ordered Ge0.5Si2.5N4 [Pm] (+0.5% (010) biaxial strain) was studied in DFT-PBEsol, where its a-axis lattice constant equals 7.717 angstrom, its cell parameter along the b axis equals 2.933 angstrom, its unit cell dimension c equals 7.740 angstrom, its density ρ equals 3.551 g/cc, its ⟨d_NN⟩ equals 1.747 angstrom and its min. Si–1NN distance equals 1.725 angstrom.

Within GLLB-SC, ilmenite O3SnZn (+1% (0001) biaxial strain) is found to have a calculated minimum vertical band gap of 3.313 eV. As measured, unstrained O3SnZn (R-3) has an optical gap of 3.7 eV (at an unstated temperature, by optical absorption).

Within SevenNet-0 (machine-learned potential), As2Ga7P5 [R3m] (+1.5% (10-10) biaxial strain) is found to have a volume of 21.9 Å³/atom.

O2Sn [P6_3mc] (+1.5% (0001) biaxial strain) was studied in DFT (LDA), where its E(ε) − E(0) equals 6.275 meV/atom and its average in-plane stress (tensile positive) equals 5.333 GPa.

BaHf2O6Sr [P4/mmm] (P4/mmm site ordering, fraction of unlike pairs = 67%) was studied in DFT-PBEsol, where its total energy minus that of the P4/mmm configuration in which 33% of pairs are unlike equals 2.017 meV/atom.

Cu5In3O4 [Pm] was studied in DFT-PBEsol, where its volume equals 15.2 Å³/atom.

delta-AlHO2 [Pmn2_1] was studied in GW (G₀W₀@PBE), where its calculated minimum vertical band gap equals 8.312 eV.

Within RPBE, CN4Si2 [Aea2] (remark: doubtful: it includes the strain energy of another functional's geometry) is found to have an E_f of -0.59 eV per atom.

GeO6PbZn2 [R3] was studied in DFT-PBEsol (remark: doubtful), where its directionally averaged hole effective mass (harmonic mean) equals 2.110 m_e.

ordered Cd0.5Zn0.5O [Cm] (under +1.12% shear between [010] and [100]) was studied in SevenNet-0 (machine-learned potential), where its E(ε) − E(0) equals 0.134 meV/atom and its shear stress equals 0.263 GPa.

Within DFT-PBE, CoNiCu [P3m1] (-1% uniaxial strain along [1-100]) is found to have an a-axis lattice constant of 2.488 angstrom, a unit cell dimension c of 6.217 angstrom, a density ρ of 8.964 g/cc, a ⟨d_NN⟩ of 2.467 angstrom, a min. Cu–1NN distance of 2.488 angstrom and a d_max from Cu to its first coordination shell of 2.566 angstrom.

Within DFT-r2SCAN, CdMnTi2O6 [R3] is found to have an electron effective mass of 2.27 m_e.

Within PBE0, Mg6SSe5 [R3] is found to have a calculated E_g of 4.44 eV.

Within PBE+U, CoMn2O8Sb2 [P2_1/c] is found to have an a-axis lattice constant of 5.825 angstrom, a cell parameter along the b axis of 9.364 angstrom, a unit cell dimension c of 9.951 angstrom and a conventional-cell β of 124.3 deg.

Within DFT-PBE, ordered W0.75Mo0.25O3 [P4/mmm] is found to have an E_f of -2.08 eV per atom.

Within rev-vdW-DF2, Te4TiW [P-6m2] (remark: doubtful) is found to have a unit cell dimension c of 13.87 angstrom.

Within PBE0@PBE, ilmenite-type GeMgO3 is found to have a calculated minimum vertical band gap of 6.568 eV. In experiments on GeMgO3 (Pbca), the optical gap is 5.68 eV (polycrystal, 295 K, diffuse reflectance).

ordered Si0.5Sn0.5 [P6_3mc] was studied in DFT-HSE06, where its calculated E_g equals 0.67 eV.

H4MoN2Si [Amm2] was studied in rev-vdW-DF2, where its electron effective mass equals 1.65 m_e.

Within rev-vdW-DF2, alpha-PbO [P4/nmm] is found to have a bulk modulus of 28 GPa. When it is measured, the bulk modulus is 23.1 GPa (powder, high-pressure X-ray diffraction).

WMo3O12 [Pm] (-1.2% uniaxial strain along [100]) was studied in rev-vdW-DF2, where its electron effective mass equals 0.74 m_e.

ordered Si0.5Ge0.5 [Pmma] (-2.4% [001] uniaxial strain) was studied in DFT-HSE06, where its calculated E_g equals 0.79 eV. As measured, Si0.5Ge0.5 (alloy, amorphous) has an optical gap of 1.45 eV (film, hydrogenated a-Si,Ge:H, about 50 at.% Ge, glow discharge, Tauc plot).

Ru2TaW [Pmmm] (under 5 GPa pressure) was studied in DFT-PBEsol, where its volume equals 14.8 Å³/atom.

Within DFT-r2SCAN, EuIn2Si2 [P4mm] (+2.4% [001] uniaxial strain) is found to have a maximum site-projected spin moment of 6.536 μB.

Within optB88-vdW, C2Ge3Si4Sn [Cm] (+2% axial strain along [001] at fixed cross-section) is found to have an electronic density of states near the Fermi level (within about 0.2 eV) of 0.053 states/eV per atom.

hcp Ca [P63/mmc] (started as hcp) was studied in DFT-PBEsol, where its ρ_0λ along c equals 15.86 10⁻¹⁶ Ω m² and its total energy with respect to the face-centered cubic phase equals -1.53 meV/atom.

ordered W0.5Mo0.5 [Cmmm] (-2% (001) biaxial strain) was studied in MACE-MPA-0 (machine-learned potential), where its volume equals 15.5 Å³/atom.

Within PBE+U, Al3Co2FeO8 [R-3m] is found to have a maximum site-projected spin moment of 4.260 μB.

Ti6AlSiC4 [P-6m2] was studied in DFT (LDA), where its electronic density of states near the Fermi level (within about 0.4 eV) equals 0.310 states/eV per atom.

O2Ta [I4_1/a] was studied in DFT-PBE, where its density ρ equals 9.922 g/cc, its ⟨d_NN⟩ equals 1.982 angstrom, its a-axis lattice constant equals 9.736 angstrom, its unit cell dimension c equals 6.015 angstrom and its average of the 6 shortest interatomic distances from the Ta site equals 2.070 angstrom. In experiments on O2Ta (tetragonal, P42/mnm), the density is 10 g/cm³ (298 K).

CaO6PbTi2 [P4mm] was studied in DFT-HSE06, where its calculated minimum vertical band gap equals 3.938 eV.

Within MACE-MPA-0 (machine-learned potential), Mn3Sc3Sn2 [P-6m2] is found to have a G_VRH of 22.43 GPa, a Young's modulus (Voigt–Reuss–Hill average) of 58.20 GPa, an elastic stiffness constant C11 of 81.70 GPa, an elastic stiffness constant C12 of 44.10 GPa, an elastic stiffness constant C13 of 22.79 GPa and an elastic stiffness constant C33 of 89.32 GPa.